DFT results

Pb$_{2}$Sn$_{2}$S$_{3}$Te (space group No. 25), -1.2% uniaxial strain parallel to [100] by r²SCAN -> lattice constant a 4.200 Å, cell length b 6.074 Å, lattice parameter c 8.787 Å, calculated density 6.487 g cm⁻³, average nearest-neighbor distance 2.867 Å, minimum distance from Sn to its nearest neighbors 2.758 Å
Ga$_{2}$Al$_{2}$N$_{3}$P (space group No. 160), (0001) biaxial strain, ε = +1% by HSE06 -> calculated band gap E$_{g}$ 0.00 eV
Fe5Ir (space group Cmmm) by PBEsol -> atomic volume 11.8 Å³/atom
V$_{2}$MnPd$_{9}$ intermetallic (space group No. 123), lattice fixed to that of Nb$_{2}$MnPd$_{9}$ by r²SCAN -> second-order elastic constant C$_{13}$ 114.2 GPa, second-order elastic constant C$_{33}$ 191.0 GPa, second-order elastic constant C$_{44}$ 87.90 GPa, maximum spin magnetic moment on a single atom 4.377 Bohr magnetons, Voigt-Reuss-Hill Poisson ratio ν$_{VRH}$ 0.304, v$_{L}$ (polycrystal) 4.694 km/s
cobalt platinum palladium silicide (CoPtPd$_{2}$Si$_{4}$) (space group No. 6) by PBEsol -> lattice constant a 5.401 Å, cell length b 3.430 Å, lattice parameter c 5.958 Å, calculated density 8.713 g cm⁻³, average nearest-neighbor distance 2.352 Å, conventional unit-cell parameter β 90.33 degrees
orthorhombic MnAl$_{6}$ by r²SCAN -> lattice constant a 7.483 Å, cell length b 6.404 Å, lattice parameter c 8.732 Å, calculated density 3.442 g cm⁻³, average nearest-neighbor distance 2.482 Å, minimum distance from Mn to its nearest neighbors 2.414 Å [expt.: a = 7.552, b = 6.498, c = 8.87 Å (on the paper's own axes), density = 3.3065 g/cm³ (single crystal, contains slight Zn, Zn0.03Mn0.96Al6, X-ray density)]
TaCo$_{6}$Ti$_{5}$ intermetallic (space group No. 65), at p = 20 GPa by PBEsol -> atomic volume 11.7 Å³/atom
molybdenum telluride (MoTe$_{2}$) (space group No. 187) by HSEsol -> calculated band gap E$_{g}$ 1.25 eV [expt.: MoTe2 (phase not stated): band gap = 1.0 eV (layer-type structure)]
Cr$_{2}$MoCo$_{5}$ intermetallic (space group No. 65) by PBEsol+SOC -> electronic DOS in a window of about ±0.2 eV centered on the Fermi energy 1.241 states/eV per atom
tantalum tin germanide (Ta$_{3}$SnGe$_{5}$) (space group No. 5) by MACE-MPA-0 (machine-learned potential) -> atomic volume 17.0 Å³/atom
Pt5Ni3 (space group I-4m2) by MACE-MPA-0 (machine-learned potential) (remark: without LO-TO splitting) -> maximum zone-center phonon frequency (no LO-TO splitting) 199 1/cm
CH6N4O4 (space group P21/c), at 4 GPa by r²SCAN+D4 -> calculated minimum direct band gap 2.345 eV
hafnium zirconium nitride (HfZrN$_{2}$) (space group No. 187) by LDA (remark: doubtful: it includes the strain energy of another functional's geometry) -> formation enthalpy -2.35 eV/atom
Ti$_{3}$MoCoAl$_{5}$ intermetallic (space group No. 99) by PBEsol -> atomic volume 14.7 Å³/atom
PdCuSn$_{4}$ intermetallic (space group No. 123) by r²SCAN -> calculated density 7.962 g cm⁻³, average nearest-neighbor distance 2.788 Å, lattice constant a 4.567 Å, lattice parameter c 6.448 Å, average Cu-site bond length (8 nearest neighbors) 2.784 Å
Sb$_{2}$SnTeSe$_{4}$ (space group No. 1) by LDA (remark: doubtful: it includes the strain energy of another functional's geometry) -> formation enthalpy -0.09 eV/atom
tetragonal PtS, (001)-plane biaxial strain: +1.5%, cell clamped out of plane by GW (G0W0@PBE) -> calculated minimum direct band gap 1.169 eV [expt.: unstrained PtS (P42/mmc): band gap = 0.64 eV (thermal gap)]
MnFe$_{3}$Co intermetallic (space group No. 107), lattice fixed to that of MnFe$_{3}$Pt by r²SCAN -> net magnetization 2.73 μB per atom
fcc Ru, (111) biaxial strain, ε = +0.5% by MACE-MPA-0 (machine-learned potential) -> strain energy per atom 1.658 meV atom⁻¹, mean biaxial stress (tension positive) 3.730 GPa
HfZrPdS6 (space group P1), +2% biaxial strain in the (010) plane by rev-vdW-DF2 (remark: doubtful: it relaxed to a cell whose proportions differ from the given one's by over 8%) -> reciprocal of the direction-averaged inverse hole effective mass 0.642 m0, strain energy per atom 5.515 meV atom⁻¹, mean biaxial stress (tension positive) 1.902 GPa
Sn$_{3}$Ge$_{2}$SiN$_{8}$ (space group No. 160), +0.5% uniaxial strain parallel to [1$\bar{1}$00] by PBEsol -> atomic volume 11.3 Å³/atom
tantalum molybdenum carbide (Ta$_{2}$Mo$_{4}$C$_{3}$) (space group No. 12) by BEEF-vdW -> electronic DOS in a window of about ±0.2 eV centered on the Fermi energy 0.453 states/eV per atom
Ir$_{2}$Pt$_{3}$Ni$_{2}$ intermetallic (space group No. 160) by PBEsol -> calculated band gap E$_{g}$ 0.00 eV
WPt$_{2}$Co intermetallic (space group No. 63) by HSE06 (remark: doubtful: it includes the strain energy of another functional's geometry) -> formation enthalpy -0.20 eV/atom
LiNCO (space group No. 160) by DD-RSH-CAM -> calculated band gap E$_{g}$ 8.79 eV
TaAlRu (space group Pmma) by PET-OMAD-S (machine-learned potential) -> atomic volume 15.3 Å³/atom
Cs$_{2}$KCoC$_{6}$N$_{6}$ (space group No. 225) by PET-OMat-S (machine-learned potential) -> atomic volume 24.4 Å³/atom
SiTe (space group Imma) by HSE06+D3(BJ) (remark: doubtful) -> calculated band gap E$_{g}$ 0.22 eV [expt.: SiTe (amorphous): optical gap = 1.24 eV (mobility edge to mobility edge transition, pump-probe reflectivity)]
lanthanum tin germanide (La$_{3}$Sn$_{4}$Ge$_{2}$) (space group No. 12) by HSE06 -> formation enthalpy -0.65 eV/atom
yttrium chromium oxide (Y$_{3}$Cr$_{5}$O$_{12}$) (space group No. 230) by r²SCAN -> softest optical mode frequency at q = 0 (negative if unstable) -420.7 1/cm
WSe3 (space group P4/mbm) by LDA (remark: doubtful: it includes the strain energy of another functional's geometry) -> formation enthalpy 0.20 eV/atom
magnesium manganese nitride (Mg$_{2}$MnN$_{3}$) (space group No. 2), -1% uniaxial strain parallel to [001] by r²SCAN -> maximum spin magnetic moment on a single atom 1.396 Bohr magnetons